At the r2SCAN level, intermetallic YSc2Al (P4/mmm, tetragonal) shows a net magnetic moment of 0.4 μB per atom.
At the r2SCAN level, the manganese cobalt silicide Mn2Co3Si (Cmmm, orthorhombic) shows a net magnetic moment of 1.5 μB per atom.
At the r2SCAN level, Ba3 Mg2 O14 Si4 Sr1 (Cm, monoclinic) shows a net magnetic moment of 0.0 μB per atom.
At the r2SCAN level, Li2 S3 Sb1 (P-1, triclinic) shows a net magnetic moment of 0.0 μB per atom.
At the revTPSS level, intermetallic LaMgAg (P-62m, hexagonal) shows a net magnetic moment of 0.0 μB per atom.
At the r2SCAN level, mercury(II) tellurite (HgTeO3) (P-1, triclinic) shows a net magnetic moment of 0.0 μB per atom.
At the r2SCAN level, the lithium yttrium oxide Li5YO4 (P2/m, monoclinic) shows a net magnetic moment of 0.0 μB per atom.
According to r2SCAN+U, the sodium copper iron oxide Na3Cu2FeO6 (C2/m, monoclinic) has a net magnetic moment of 0.0 μB per atom.
At the r2SCAN level, the gadolinium indium oxide Gd3InO6 (R-3, rhombohedral) shows a net magnetic moment of 0.0 μB per atom.
According to PBEsol, the niobium iron phosphide Nb4FeP (P4/mcc, tetragonal) has a net magnetic moment of 0.0 μB per atom.
At the r2SCAN level, cyanogen (C2N2) (Pbca, orthorhombic) shows a net magnetic moment of 0.0 μB per atom.
At the r2SCAN level, intermetallic BaYTl2 (P4/mmm, tetragonal) shows a net magnetic moment of 0.0 μB per atom.
At the r2SCAN level, nickelskutterudite (NiAs3) (Im-3, cubic) shows a net magnetic moment of 0.0 μB per atom.
According to r2SCAN+U, cobalt pyrovanadate (Co2V2O7) (P2_1/c, monoclinic) has a net magnetic moment of 0.0 μB per atom.
According to r2SCAN, Ti2Ni3Si (P63/mmc) has a net magnetic moment of 0.3 μB per atom.
At the r2SCAN level, C15 ZrFe2 shows a net magnetic moment of 1.2 μB per atom. In the lab, ZrFe2 (Fd-3m) shows a saturation moment per atom of 1.153 μB (single crystal, 4.2 K, saturation magnetization).
At the r2SCAN+U level, the manganese iron oxide MnFe3O5 (Cmcm, orthorhombic) (remark: the magnetic order is undecided) shows a net magnetic moment of 0.0 μB per atom.
At the r2SCAN+rVV10 level, Al1 Ge1 Te3 (R-3, rhombohedral) shows a net magnetic moment of 0.0 μB per atom.
According to r2SCAN+U+rVV10, NdCu3Fe4O12 (Im-3) (remark: 4f moments left out) has a net magnetic moment of 0.0 μB per atom.
According to r2SCAN, intermetallic TaCu3 (P4/mmm, tetragonal) has a net magnetic moment of 0.0 μB per atom.
At the r2SCAN level, B1 yttrium nitride shows a net magnetic moment of 0.0 μB per atom.
According to r2SCAN, the rubidium manganese sulfide Rb2Mn3S4 (Ibam, orthorhombic) has a net magnetic moment of 0.0 μB per atom.
At the r2SCAN+rVV10 level, the mercury zinc telluride Hg2ZnTe3 (Cc, monoclinic) shows a net magnetic moment of 0.0 μB per atom.
At the r2SCAN level, magnesium diselenite (MgSe2O5) (Pbcn, orthorhombic) shows a net magnetic moment of 0.0 μB per atom.